Calculated properties

DD-RSH-CAM gives ordered Zr0.5Ti0.5O2 (Pmma, #51) a calculated band gap of 4.44 eV. When Zr0.5Ti0.5O2 (alloy, Pbcn) is measured, the band gap is 3.65 eV (diffuse reflectance at room temperature).
PBEsol+DMFT gives the (10-10) surface of Ti2Cu3Al (P63/mmc) (4.3 Å film) a calculated band gap of 0.00 eV.
hybrid DFT (HSE06) predicts that HfO3Zn (Pnma, #62) has a calculated band gap of 4.74 eV.
WC gives the (010) face of Ge2IrPt (P21/m, #11) (7.4 Å film) a calculated band gap of 0.00 eV.
DFT (PBEsol) predicts that InAlSbAs (P3m1) has a calculated band gap of 0.00 eV.
HSE12s predicts that a (100) film of La3GeN (about 10 Å thick (on the ordered crystal's own axes), with Lu for the outermost La) has a calculated band gap of 0.00 eV.
hybrid DFT (HSE06) predicts that the (11-20) face of O3-CoNaO2 (4.3 Å film) has a calculated band gap of 2.75 eV.
hybrid DFT (HSE06) gives the (100) surface of Y2Pt2Bi (P4/mbm) (7.9 Å film) a calculated band gap of 0.00 eV.
hybrid DFT (HSE06) predicts that the (100) face of Co2NiTa (I-4m2, #119) (5.4 Å film) has a calculated band gap of 0.00 eV.
DFT (LDA) gives SrTaNO2 (I4cm) a calculated band gap of 1.28 eV. In the lab, SrTaNO2 (alloy, I4/mcm) shows a band gap of 2.16 eV (diffuse reflectance).
r2SCANh predicts that As2Ba3Bi (P-62m, #189) has a calculated band gap of 0.77 eV.
DFT (PBEsol) gives the (11-20) surface of Ba3Ca (P-6m2) (6.3 Å film) a calculated band gap of 0.00 eV.
hybrid DFT (HSE06) predicts that the (110) surface of PtPdCu2 (Fm-3m) (4.2 Å film) has a calculated band gap of 0.00 eV.
hybrid DFT (HSE06) predicts that the (100) face of α-PdTi (6.8 Å film) has a calculated band gap of 0.00 eV.
MVS gives the (11-20) face of HfN2Y (R-3m, #166) (8.2 Å film) a calculated band gap of 0.00 eV.
AM05 gives Mg2Pb3S3Se2 (R3m, #160) a calculated band gap of 0.65 eV.